Calculated properties

Pb3S2Se (C2/c, #15)
functional: DFT-r2SCAN
lattice constant a: 7.396 Å
lattice constant b: 12.84 Å
lattice constant c: 7.401 Å
density: 7.670 g/cm³
mean distance to the nearest neighbour: 2.984 Å
β of the conventional cell: 109.5 °

B2C2Mg (Pnnm, #58)
functional: DFT-PBEsol
static dielectric constant: 13.2

AuBiOTe (Cmme, #67), pressure: 1.5 GPa
functional: DFT-r2SCAN
lattice constant a: 5.716 Å
lattice constant b: 5.771 Å
lattice constant c: 10.39 Å
density: 10.65 g/cm³
mean distance to the nearest neighbour: 2.515 Å

Ba2Ca2OP2 (I4/mmm, #139)
functional: DFT-PBEsol
elastic constant C13: 23.49 GPa
elastic constant C33: 93.32 GPa
elastic constant C44: 23.81 GPa
Poisson's ratio (Hill average): 0.234
longitudinal speed of sound in a polycrystal: 4.916 km/s
transverse speed of sound in a polycrystal: 2.898 km/s

BeTe (F-43m)
functional: DD-PBE0
calculated band gap: 2.74 eV
lab value: band gap = 2.8 eV (zinc blende, 300 K, indirect, optical reflection)

tetragonal Si2Y, -1.5% uniaxial deformation along [100]
functional: DFT-r2SCAN
lowest optical phonon at the zone centre (negative if imaginary): 103.2 cm⁻¹

NbP2Sb2Ti3 (P3m1, #156), +1.5% uniaxial deformation along [0001]
functional: PET-OMat-S (machine-learned potential)
lowest optical phonon at the zone centre (negative if imaginary): 90.75 cm⁻¹

antiperovskite Mn3NZn
functional: mBEEF
volume: 12.3 Å³ per atom
lab value: volume = 11.88 Å³/atom (diffraction)

AlAs2Ga (P3m1, #156), ε_biax = +0.5% in the (0001) plane
functional: DFT-r2SCAN
strain normal to the (0001) plane: -0.192 %

CoRhTa (C2/m, #12), ε_biax = -1% in the (001) plane
functional: DFT-PBEsol
remark: without LO-TO splitting
highest zone-center phonon frequency: 256 cm⁻¹

CO3Sb (R-3m, #166)
functional: optPBE-vdW
highest zone-centre vibration of the computed cell: 1430 cm⁻¹

SnGeSiN4 (Imma)
functional: DFT-PBEsol
volume: 10.4 Å³ per atom

CsCO3 (R-3c)
functional: SevenNet-l3i5 (machine-learned potential)
elastic constant C44: 4.00 GPa
Poisson's ratio (Hill average): 0.395
longitudinal speed of sound in a polycrystal: 2.568 km/s
transverse speed of sound in a polycrystal: 1.070 km/s
elastic Debye temperature: 124.3 K

Al3GaMo4Zr4 (Amm2, #38), ε_biax = -1.2% in the (001) plane
functional: DFT-HSE06
volume: 17.6 Å³ per atom

HfPt6Si4 (P-6m2, #187)
functional: DFT-PBEsol
formation energy: -0.78 eV per atom

GeO8Zr3 (C2/m, #12)
functional: DFT-r2SCAN
formation energy: -3.16 eV per atom

Ge2S2SeSn (P3m1, #156)
functional: DFT-r2SCAN
remark: doubtful: it relaxed to a cell whose proportions differ from the given one's by over 8%; without LO-TO splitting
highest zone-center phonon frequency: 273 cm⁻¹

AlAu3Rh2S6 (C2/m, #12)
functional: PET-OMAD-S (machine-learned potential)
transverse speed of sound in a polycrystal: 2.044 km/s
elastic Debye temperature: 258.7 K

In3GaPAs3 (Amm2)
functional: DFT-HSE06
volume: 26.4 Å³ per atom

BTeF (R3m)
functional: ωB97X
calculated band gap: 6.97 eV

Te3SeO8 (Pm)
functional: DFT (LDA)
remark: doubtful: it includes the strain energy of another functional's geometry
energy of mixing from SeO2 and TeO2 in the Pmc21 structure: 0.039 meV/atom

GeHfO8Ti2 (P2/m, #10)
functional: DD-r²SCANH
calculated band gap: 3.71 eV

SrIn2Se4 (I422)
functional: DFT-PBEsol
calculated band gap: 1.64 eV

TiCu3 (Pmmn), -1% uniaxial strain along [010]
functional: DFT-r2SCAN
volume: 12.6 Å³ per atom

Y2CuTe (R3m)
functional: DFT-r2SCAN
density of states within about 0.2 eV of the Fermi level: 0.743 states/eV per atom
mean Fermi velocity: 2.940 10⁵ m/s
Drude plasma energy (mean over directions): 3.000 eV
Drude plasma energy (in the basal plane): 2.825 eV
Drude plasma energy (along c): 3.322 eV
resistivity times mean free path, ρλ (mean over directions): 19.49 10⁻¹⁶ Ω m²

Ca2O3Sr (P-3m1, #164), pressure: 3 GPa
functional: DFT-PBEsol
volume: 14.3 Å³ per atom

CaZn4O5 (I4/mmm)
functional: DFT-PBEsol
remark: without LO-TO splitting
highest zone-center phonon frequency: 557 cm⁻¹

Rh2Co3Ni (C2/m), -1% uniaxial strain along [001]
functional: DFT-r2SCAN
density of states within about 0.2 eV of the Fermi level: 0.883 states/eV per atom
spin polarisation near the Fermi level: -59.55 %
largest spin moment on one atom: 2.086 μB
energy relative to the unstrained cell: 0.725 meV/atom
uniaxial stress, positive in tension: -1.722 GPa

Hg4MgSTe4 (I-4m2, #119), ε_biax = -1.5% in the (001) plane
functional: DFT-r2SCAN
energy relative to the unstrained cell: 1.843 meV/atom
mean in-plane stress, positive in tension: -0.602 GPa

CaAg2P (Cm)
functional: DFT-r2SCAN
formation energy: -0.39 eV per atom

Co2GeIn2 (P-3m1, #164)
functional: SevenNet-0 (machine-learned potential)
shear modulus (Hill average): 19.84 GPa
Young's modulus (Hill average): 56.24 GPa
elastic constant C11: 130.7 GPa
elastic constant C12: 108.3 GPa
elastic constant C13: 95.45 GPa
elastic constant C33: 156.9 GPa

NbNiSi (P4/nmm, #129)
functional: rMS-RPBEl
density of states within about 0.2 eV of the Fermi level: 0.798 states/eV per atom